We ran HSE06 on the (110) surface of BeGeN2 [I-42d] (4.4 Å film) and found that its calculated direct gap E_g,dir is 2.277 eV. Experiment gives bulk BeGeN2 (Pmc21) a band gap of 4.9 eV (powder, diffuse reflectance).